Computed values

With rev-vdW-DF2, we obtain for Cl₃GeRb [P2₁/m, monoclinic] an atomic volume of 30.4 Å^3/atom. In experiments on Cl3GeRb (P21/m), the volume is 30.86 Å³/atom (diffraction).
With r2SCAN+rVV10 with independent particles and G0W0's gap, we obtain for TaNbTe2I2 [Cm] (gap: G0W0, wavelength: 1064, thickness: 500) a variation of the optical absorption onset with polarisation of 0.00 eV and a high-frequency dielectric constant ε∞ in the independent-particle approximation of 13.19.